{"formula": "HgCd5Se3Te3", "sg": "P3m1", "xc": "TASK", "calculated smallest direct gap [eV]": 1.038}
{"formula": "Li3WO3F3", "sg": "R3", "xc": "HSE06", "calculated band gap [eV]": 6.31}
{"formula": "ordered CuTe0.5S0.5", "sg": "Cmc2_1", "xc": "PBEsol", "volume [Å³/atom]": 19.7}
{"formula": "RhCo4", "sg": "I4/m", "case": "(001) in-plane biaxial strain of +2%, no out-of-plane cell relaxation", "xc": "PBEsol+DMFT", "calculated band gap [eV]": 0.00}
{"formula": "SnZnTi2", "sg": "I4/mmm", "xc": "PBEsol", "resistivity times mean free path, ρλ (mean over directions) [10⁻¹⁶ Ω m²]": 11.54, "resistivity times mean free path, ρλ (in the basal plane) [10⁻¹⁶ Ω m²]": 10.37, "resistivity times mean free path, ρλ (along c) [10⁻¹⁶ Ω m²]": 14.89, "Poisson's ratio (Hill average)": 0.269, "longitudinal speed of sound in a polycrystal [km/s]": 5.465, "transverse speed of sound in a polycrystal [km/s]": 3.073}
{"formula": "Rh2NiGe", "sg": "P4/mmm", "xc": "MS-B86bl", "remark": "doubtful: it includes the strain energy of another functional's geometry", "formation energy [eV/atom]": -0.33}
{"formula": "AlRu2Ti", "sg": "R-3m", "case": "at the lattice parameters of MnRu2Al", "xc": "r2SCAN", "mean distance to the nearest neighbour [Å]": 2.570, "mean distance from the Ti site to its 8 nearest neighbours [Å]": 2.575}
{"formula": "ordered In0.4Ga0.2Al0.4N", "sg": "R3m", "case": "-1% [1-100] uniaxial strain", "xc": "r2SCAN", "lowest optical phonon at the zone centre (negative if imaginary) [cm⁻¹]": 61.80}
{"formula": "AtCl3", "sg": "Cmc2_1", "xc": "rev-vdW-DF2", "remark": "without LO-TO splitting", "highest zone-center phonon frequency [cm-1]": 280}
{"formula": "full-Heusler FeCo2Si", "case": "-1.2% [001] uniaxial strain", "xc": "r2SCAN", "volume [Å³/atom]": 10.9}
{"formula": "SnZn", "sg": "C2/m", "xc": "r2SCAN", "remark": "doubtful", "mean Fermi velocity [10⁵ m/s]": 13.78}
{"formula": "SrMg2N2", "sg": "P-3m1", "case": "-1% biaxial strain in the (0001) plane", "xc": "r2SCAN0", "volume [Å³/atom]": 13.9}
{"formula": "NbO", "sg": "Pm-3m", "case": "pressurized to 2.5 GPa", "xc": "PBEsol", "volume [Å³/atom]": 12.2, "measured": "NbO (Pm-3m) at ambient pressure: volume = 12.44 Å³/atom (diffraction)"}
{"formula": "MgGeN2", "sg": "Cm", "xc": "PBEsol", "elastic Debye temperature [K]": 616.0}
{"formula": "Y2VAsO8", "sg": "I-4m2", "xc": "G0W0+BSE", "binding energy of the lowest direct exciton [eV]": 1.703, "energy of the lowest bright exciton [eV]": 4.660, "refractive index at 589 nm with excitons": 1.924}
{"formula": "Cu2ZnSnS2Se2", "sg": "Fmm2", "xc": "rev-vdW-DF2", "remark": "doubtful: it includes the strain energy of another functional's geometry", "formation energy [eV/atom]": -0.46}